Simulation summary

orthorhombic Pb2SnS2Se (Imm2), (001)-plane biaxial strain: -1.5% | DFT (PBEsol) | strain-induced change in total energy 4.210 meV per atom | average in-plane stress (tensile positive) -1.720 GPa
ordered Bi2S0.5Se2.5, 2D form | r2SCAN meta-GGA (remark: doubtful: it includes the strain energy of another functional's geometry) | ΔHf -0.41 eV/atom
rhombohedral double perovskite Ba2BiTaO6 | DFT (PBEsol) | ρ 8.118 g/cm^3 | mean NN distance 2.164 Å | lattice parameter along the a axis 6.075 Å | c lattice constant 14.60 Å | mean bond length between the Bi site and its 6 nearest neighbours 2.339 Å
monoclinic CoPtPd2Si4 (Pm) | DFT (PBEsol) | DOS within ~0.2 eV of EF 0.277 states/eV per atom
orthorhombic AlB2N3 (Imm2), sheared by +1.5% between the [010] and [001] axes | DFT (PBE) | mean NN distance 1.620 Å | d_min(B–first shell) 1.570 Å | distance from boron to the furthest atom in its first coordination sphere 1.645 Å
Zn2HfSnO6 (R3), +2% biaxial strain in the (0001) plane, other dimensions held | HSE06@PBE (remark: doubtful: the cells may differ in a second way, such as a distortion that only some of them made, so their differences needn't come from the stated change) | calculated electronic band gap 4.37 eV
chalcopyrite AgGaS2 (I-42d) | DFT-LDA | compression modulus 79 GPa [measured: bulk modulus = 60 GPa (isothermal, static compression)]
cubic Nb3Al (triniobium aluminide) (Pm-3n), constrained to the Nb3Pb lattice | DFT (PBE) (remark: doubtful: the average over energy may be far from the value at the Fermi level itself, and can even change the other way) | DOS within ~0.2 eV of EF 1.779 states/eV per atom
hexagonal ordered Mo0.5W0.5S2 (P-6m2), +1.6% equibiaxial strain in (0001), other strain components zero | optB88-vdW | CBM effective mass 0.66 m₀
trigonal In2Ga2N3As (P3m1), under 1 GPa pressure | GFN1-xTB (tight binding) (remark: doubtful: it relaxed to a cell whose proportions differ from the given one's by over 8%) | average volume per atom 16.1 A^3/atom
AgCrS2 (R3m), +2% uniaxial strain along [0001], other dimensions held | r2SCAN+rVV10 | magnetic moment per atom 0.75 Bohr magnetons per atom
monoclinic ordered Cd0.75Hg0.25S0.25Te0.75 (Pm) | Stillinger-Weber (force field) | average volume per atom 31.5 A^3/atom
rhombohedral TaV2MoS6 (R3) | r2SCAN meta-GGA (remark: doubtful: it includes the strain energy of another functional's geometry) | ΔHf -1.08 eV/atom
rhombohedral MnO (manganous oxide) (R-3m), (0001)-plane biaxial strain: -3% | TPSS | largest local spin magnetic moment μ_spin 4.304 μ_B [measured: unstrained MnO (AF rB1 (rhombohedrally distorted B1), R-3m): ordered moment = 4.45 μB (for Mn)]
trigonal ordered WS0.25Se1.75 (P3m1) | GFN1-xTB (tight binding) | directionally averaged hole effective mass (harmonic mean) 0.882 m₀
cubic InBi (indium monobismuthide) (F-43m), (110)-plane biaxial strain: -2.4% | optB88-vdW | calculated electronic band gap 0.00 eV
tetragonal Fe2Si3 (P-4c2) | DFT (PBEsol) (remark: without LO-TO splitting) | highest-frequency Γ mode without LO–TO splitting 529 1/cm
zincblende aluminum monophosphide (F-43m), (001)-plane biaxial strain: +1.5% | DFT (PBE) | static k value 10.4 [measured: unstrained AlP (F-43m): static permittivity = 9.8 (compilation)]
8H-carborundum, ε_[11-20] = -0.75%, uniaxial | DFT (PBE) | average transverse strain 0.107 %
α-quartz SiO2 (P3121) | DFT (PBE) | lattice parameter along the a axis 5.029 Å | c lattice constant 5.518 Å | ρ 2.476 g/cm^3 | mean NN distance 1.625 Å | shortest distance between silicon and a neighbouring atom 1.625 Å [measured: a = 4.913, c = 5.405 Å (alpha-quartz, powder XRD), density = 2.65 g/cm³ (β-quartz (low-temperature form, trigonal), 293 K)]
2H-WSSe (P63mc), -1% biaxial strain in the (0001) plane | GFN1-xTB (tight binding) (remark: doubtful: it relaxed to a cell whose proportions differ from the given one's by over 8%) | strain-induced change in total energy 2.469 meV per atom | average in-plane stress (tensile positive) -2.281 GPa
L12 SnNi3 (Pm-3m) | DFT (PBE) | average volume per atom 13.0 A^3/atom [measured: volume = 13.03 Å³/atom (diffraction)]
tetragonal ordered Hf0.75Ti0.25Se2 (P-4m2) | DFT (PBE) | ΔHf -0.95 eV/atom
trigonal ordered Mg0.75Hg0.25Se0.25S0.25Te0.5 (P3m1) | MACE-MPA-0 (machine-learned potential) | compression modulus 39 GPa
hexagonal Be5Hf (P6/mmm) | DFT (PBE) | compression modulus 132 GPa
BiSb3Sn4O14 (R-3m) | DFT (PBE) | calculated electronic band gap 2.04 eV
SnSiO4 (P2), +1.5% uniaxial strain along [100] | PBE+D3(BJ) | calculated electronic band gap 2.20 eV
NbP (P-6m2), on the lattice of MoP | DFT (PBE) | lowest q = 0 optical phonon frequency ν_opt (minus sign if imaginary) 411.7 1/cm
Zn3SeTe2 (Cmc21) | Stillinger-Weber (force field) | arithmetic mean of the Voigt and Reuss shear moduli 27.72 GPa | Hill-averaged Young's modulus 73.11 GPa
TiSnSe4 (P3m1), P3m1 order with 50% unlike pairs | r2SCAN meta-GGA (remark: doubtful: it includes the strain energy of another functional's geometry) | relative energy vs. the P3m1 ordering with 0% heteroatomic pairs 29.80 meV per atom
monoclinic TaSi2C3 (Cm) | rSCAN | DOS within ~0.4 eV of EF 0.240 states/eV per atom
As2S3, sheet | DFT (PBE) | calculated direct band gap 1.252 eV